Simulation summary

We ran r²SCAN on MnP-type nickel monosilicide (012) (spin-unpolarized) and found that its electron work function is 4.68 eV. In experiments on NiSi (Pnma), the work function is 4.84 eV (approximate value).

We ran r2SCAN+rVV10 on tetragonal Nb3Si and found that its V/N is 16.9 Å³/atom. Measurements on Nb3Si (P42/n) find a volume of 16.95 Å³/atom (diffraction).